Formula	Space group	Case	Theory	Remark	Result	measured
Sc	R-3m	+2% biaxial strain in the (0001) plane	DFT-LDA	-	mean density of states in a window of roughly ±0.2 eV centred on EF 1.743 states/eV per atom; average Fermi velocity 2.241 10⁵ m/s; E_strained − E_unstrained 6.750 meV/atom; average in-plane stress (σxx + σyy)/2 (tensile > 0) 2.304 GPa	-
rock-salt titanium nitride	#225	-	GGA-PBEsol	-	mean density of states in a window of roughly ±0.2 eV centred on EF 0.400 states/eV per atom; average Fermi velocity 7.373 10⁵ m/s; isotropic shear modulus μ (Hill approximation) 200.3 GPa; polycrystalline Young's modulus (Hill) 492.1 GPa; C11 642.9 GPa; C12 131.6 GPa	shear modulus = 210 GPa (polycrystal, 298 K), Young's modulus = 450 GPa (298 K), C11 = 625 GPa (cubic), C12 = 165 GPa (cubic)
Ag3Cu3Sn2	#6	+2.4% biaxial strain in the (001) plane	DFT-LDA	-	mean density of states in a window of roughly ±0.2 eV centred on EF 0.257 states/eV per atom	-
Ni (nickel)	#225	-	revPBE	-	mean density of states in a window of roughly ±0.2 eV centred on EF 1.715 states/eV per atom; average Fermi velocity 2.750 10⁵ m/s; DOS spin polarization near EF -79.92 %; isotropic shear modulus μ (Hill approximation) 87.92 GPa; polycrystalline Young's modulus (Hill) 226.9 GPa; C11 254.2 GPa	shear modulus = 80 GPa, Young's modulus = 210 GPa (approximate), C11 = 261.2 GPa (0 K)
Ti4WC2N3	#160	-	DFT-LDA	-	mean density of states in a window of roughly ±0.2 eV centred on EF 0.420 states/eV per atom	-
Ti2V2Si3Ge	#6	-	r2SCAN meta-GGA	-	mean density of states in a window of roughly ±0.2 eV centred on EF 0.637 states/eV per atom	-
La2MoFePb2	#115	-	GGA-PBE	-	mean density of states in a window of roughly ±0.2 eV centred on EF 1.361 states/eV per atom; DOS spin polarization near EF -23.37 %; largest on-site spin moment 2.334 Bohr magnetons	-
Cr4GaInC2	#187	-	RPBE	-	mean density of states in a window of roughly ±0.2 eV centred on EF 0.925 states/eV per atom	-
MoCuCo2	#123	-	WC	-	mean density of states in a window of roughly ±0.2 eV centred on EF 1.115 states/eV per atom; average Fermi velocity 2.589 10⁵ m/s	-
TaW2CN2	Amm2	on the lattice of VW2CN2	r2SCAN meta-GGA	-	mean density of states in a window of roughly ±0.2 eV centred on EF 0.311 states/eV per atom	-
NiPd	#221	at 1.5 GPa	PW91	doubtful	mean density of states in a window of roughly ±0.2 eV centred on EF 1.466 states/eV per atom	-
VOTe	Cmmm	-	GGA-PBE	-	mean density of states in a window of roughly ±0.2 eV centred on EF 0.740 states/eV per atom; DOS spin polarization near EF 75.85 %	-